* cobalt gallium boride Co<sub>21</sub>Ga<sub>2</sub>B<sub>6</sub> (space group Fm-3m, #225): r²SCAN largest atomic moment 2.09 μB, magnetisation 1.08 T, size of the spin polarisation at Fermi level 59 %, lead of parallel spins over the best other order 26 meV per magnetic atom
* tungsten molybdenum oxide WMo<sub>2</sub>O<sub>6</sub> (space group P4<sub>2</sub>/mnm, #136): r²SCAN largest atomic moment 0.84 μB, magnetisation 0.00 T, lead of parallel spins over the best other order -48 meV per magnetic atom
* TiMn2 (space group P63/mmc): r²SCAN largest atomic moment 2.85 μB, magnetisation 0.00 T, size of the spin polarisation at Fermi level 0.00 %
* CdV2O4 (space group Fd-3m): r²SCAN largest atomic moment 1.49 μB, magnetisation 0.00 T [experimental value: CdV2O4 (I41/amd): ordered moment = 1.19 μB (powder, for V)]
* ordered Ba<sub>1.75</sub>Ca<sub>0.25</sub>La<sub>4</sub>CuPtO<sub>10</sub> (space group P1, #1): r2SCAN+U (remark: the magnetic order is undecided) largest atomic moment 0.63 μB, magnetisation 0.04 T, lead of parallel spins over the best other order 0.0 meV per magnetic atom
* gallium vanadium oxide Ga<sub>4</sub>V<sub>2</sub>O<sub>9</sub> (space group P-3c1, #165): r2SCAN+U largest atomic moment 1.53 μB, magnetisation 0.00 T, lead of parallel spins over the best other order -3 meV per magnetic atom
* SrCu3Ru4O12 (space group Im-3): r²SCAN largest atomic moment 0.94 μB, magnetisation 0.28 T, size of the spin polarisation at Fermi level 100 %
* Fe2Co2Al (space group I4/mmm): r²SCAN largest atomic moment 2.92 μB, magnetisation 1.64 T, size of the spin polarisation at Fermi level 5 %, lead of parallel spins over the best other order 6 meV per magnetic atom